## RuSi2 (Fm-3m)
LDA results
mean atomic volume: 14.7 A^3/atom

## Li₈GeO₆ (R3̄), biaxial ε∥ = +0.8%, (0001) plane
GGA-PBEsol results
mean atomic volume: 8.1 A^3/atom
experiment: unstrained Li8GeO6 (P63cm): volume 9.37 Å³/atom (diffraction)